Calculated properties

According to r2SCAN+D4, F10 Si3 [Cm] has a net magnetization of 0.00 Bohr magnetons per atom. At the DFT-HSE06 level, As1 Bi1 Cd1 O8 W1 [I-4] shows a formation energy per atom of -1.56 eV per atom. According to DFT-r2SCAN, Cl6 Er1 Sm1 [P-3] has a formation energy per atom of -2.61 eV per atom. At the DFT-PBE level, Cl2 Hg2 Pb1 Se2 [I212121] shows a net magnetization of 0.00 Bohr magnetons per atom. Measurements on O4 P1 Y1 (I41/amd) find an optical gap of 8.55 eV (powder, 7 K, exciton peak in VUV luminescence excitation spectrum). According to DFT-HSE06, O4 P1 Y1 [P6422] has a computed energy gap of 7.26 eV. At the r2SCAN+U level, F6 Mo1 V1 [P312] shows a formation energy per atom of -2.98 eV per atom. According to DFT-PBE, Nb6 Ta1 Ti3 [P4mm] has a net magnetization of 0.00 Bohr magnetons per atom. According to DFT-HSE06, ordered Cs0.5Na2.5As [P3m1] has a computed energy gap of 0.38 eV. According to r2SCAN+U, CoFeCl5 [C2/m] has a calculated density of 2.94 g cm⁻³ and an E_compound − E_competing phases of 21 meV per atom. At the r2SCAN+U level, Cs1 Ga1 O2 [I-42d] shows a computed energy gap of 3.94 eV. According to DFT-PBE, Al4 Nb3 Ni9 [Pm-3m] has a calculated density of 7.28 g cm⁻³, an E_compound − E_competing phases of 67 meV per atom, a cohesive energy per atom of 5.24 eV per atom and a density of states at the Fermi level of 0.74 per eV per atom. At the r2SCANh level, Cu1 F3 [R-3c] shows a net magnetization of 0.00 Bohr magnetons per atom. At the DFT-r2SCAN level, In2 Pt1 Y1 [Cmcm] shows an average volume per atom of 22.0 Å^3/atom. At the DFT-PBE level, Ba1 La1 O4 Sc1 [I4mm] shows a computed minimum direct band gap of 3.16 eV. According to r2SCAN+U, Cl14 Li3 Ti3 [P1] has an average volume per atom of 25.3 Å^3/atom. According to DFT-r2SCAN, Ag2 Ba1 Te2 [Pnma] has a formation energy per atom of -0.93 eV per atom. According to r2SCAN+rVV10, ordered K0.5Na0.5Te [P63/mmc] has a formation energy per atom of -0.89 eV per atom. At the DFT-r2SCAN level, BaIrGe2As [I4mm] shows a calculated density of 8.52 g cm⁻³, an E_compound − E_competing phases of 51 meV per atom, a cohesive energy per atom of 4.62 eV per atom and a density of states at the Fermi level of 0.30 per eV per atom. According to GW (G0W0 from r2SCAN), Br4 In1 La1 [I41/amd] (start: r²SCAN) has a computed energy gap of 4.14 eV. According to DFT-r2SCAN, Mg1 O4 Tl1 V1 [P31c] has a calculated density of 4.72 g cm⁻³, an E_compound − E_competing phases of 28 meV per atom and a cohesive energy per atom of 5.20 eV per atom. At the DFT-r2SCAN level, U2V3P [P63/mmc] shows a formation energy per atom of -0.26 eV per atom. At the DFT-r2SCAN level, La1 Ni1 Pt4 [P6/mmm] shows a formation energy per atom of -0.78 eV per atom. At the DFT-r2SCAN level, Ca1 K2 O4 Pb1 [C2/m] shows a net magnetization of 0.00 Bohr magnetons per atom. At the r2SCAN+rVV10 level, F4 Nb1 O3 Ta1 [P21] shows a net magnetization of 0.00 Bohr magnetons per atom.